Calculated properties

Ba5Ga5Si (P-6m2) | PET-OMAD-S (machine-learned potential) | shear modulus (VRH average) 19.27 GPa | VRH Young's modulus 47.94 GPa | elastic stiffness c11 55.76 GPa | elastic stiffness c12 13.42 GPa | elastic stiffness c13 17.90 GPa | elastic stiffness c33 75.02 GPa
Ta4MoRuC2N4 (Cm, #8) | r2SCAN meta-GGA | DOS near EF (about ±0.4 eV) 0.406 states/eV per atom
MoZrN2 (P-6m2, #187) | PBEsol+SOC (remark: doubtful: it includes the strain energy of another functional's geometry) | heat of formation -1.03 eV/atom
Mo3Co3Cu (R3m, #160), at 4 GPa | PBEsol+DMFT | maximum long-time d-shell magnetic moment in the paramagnetic phase 0.416 μB | max. d-shell μ_inst 1.751 μB | QP mass enhancement 1.537
CoAl2TeO8 (Cmmm, #65) | DFT (PBEsol) | magnetic moment per atom 0.08 μB per atom
Rb3CoH6 (Fm-3m, #225), at 3 GPa | r2SCAN meta-GGA | median energy of optical transitions 7.639 eV
Mg3Sc2Co2 (C2/m), -2.4% uniaxial strain along [001], other dimensions held | vdW-DF | DOS near EF (about ±0.2 eV) 0.686 states/eV per atom
Ca2RuBiO6 (Fm-3m, #225) | HSE06 hybrid DFT | largest local magnetic moment (spin contribution) 2.237 μB
Hg5ZnSTe5 (P3m1, #156) | r2SCAN-L | heat of formation -0.17 eV/atom
Mo4CrSi3 (I4/mcm) | SevenNet-0 (machine-learned potential) | heat of formation -0.54 eV/atom
PbHfO3 (P4mm, #99) | DFT (PBEsol) | heat of formation -2.65 eV/atom
Ba5AuZn4 (P4/mmm) | DFT (PBEsol) | bulk modulus B0 27 GPa
KIrTe2 (R-3m, #166) | r2SCAN meta-GGA | shear modulus (VRH average) 27.71 GPa | VRH Young's modulus 69.95 GPa | elastic stiffness c11 124.0 GPa | elastic stiffness c12 36.54 GPa | elastic stiffness c13 27.10 GPa
SnV2S5Te (P3m1, #156), +0.5% biaxial strain in the (0001) plane | rev-vdW-DF2 | volume 20.0 Å³/atom
Ti3Sn (Cmcm, #63) | r2SCAN meta-GGA | lattice parameter a 5.733 Å | b-axis lattice constant 10.49 Å | c-axis lattice parameter 4.736 Å | crystal density 6.116 g cm⁻³ | avg. NN distance rNN 2.819 Å | shortest center-to-vertex distance in the Ti coordination polyhedron 2.772 Å; vs expt.: a = 5.87, b = 10.37, c = 4.76 Å (93 K, powder X-ray diffraction, on the paper's own axes); Ti3Sn (P63/mmc): density 6 g/cm³
Mg3Zn4Si2 (P-62m, #189) | PET-OMAD-S (machine-learned potential) | bulk modulus B0 72 GPa
MoReS4 (Pmmn, #59) | mBEEF | computed band gap 0.00 eV
Cu3Pt3NiSn (Amm2, #38) | SevenNet-l3i5 (machine-learned potential) | bulk modulus B0 170 GPa
double perovskite Sr2AlTaO6, +2% uniaxial strain along [110], other dimensions held | HSE06 hybrid DFT | energy at which optical absorption first reaches 10 per micrometre 5.461 eV | R(589 nm) 11.61 % | real refractive index (589 nm) 2.034 | extinction coefficient κ (λ = 589 nm) 0.000 | real refractive index (193 nm) 2.088 | extinction coefficient κ (λ = 193 nm) 1.616
Cd3MgS2Te2 (Pmm2, #25) | DFT (PBEsol) | conduction-band effective mass 0.10 m₀
InAl3BAs5 (R3m, #160) | r2SCAN meta-GGA | computed band gap 0.00 eV
SnPb3S2SeTe (I4mm, #107) | HSE06 hybrid DFT | computed smallest valence-to-conduction band gap at the same k-point 0.163 eV
RhCu4Al5 (C2/m), +3% biaxial strain in the (010) plane | r2SCAN meta-GGA | volume 14.5 Å³/atom
WAlO4 (Cmmm, #65), +0.75% biaxial strain in the (001) plane | DFT (PBEsol) | volume 10.0 Å³/atom; vs expt.: unstrained WAlO4 (C2/m): volume 9.78 Å³/atom (diffraction)